r2SCAN predicts that Ti8CN4 (P-4m2) has an atomic volume of 11.7 Å3/atom.
r2SCAN predicts that ScMg4AgS6 (Fddd) has an atomic volume of 18.2 Å3/atom.
r2SCAN gives ordered In0.5Al0.5N (Pna2_1) an atomic volume of 12.7 Å3/atom.
rev-vdW-DF2 predicts that iridium(IV) sulfide (IrS2) (P-3m1) has an atomic volume of 17.2 Å3/atom. Measurements on IrS2 (Pnma) find a volume of 16.54 Å³/atom (diffraction).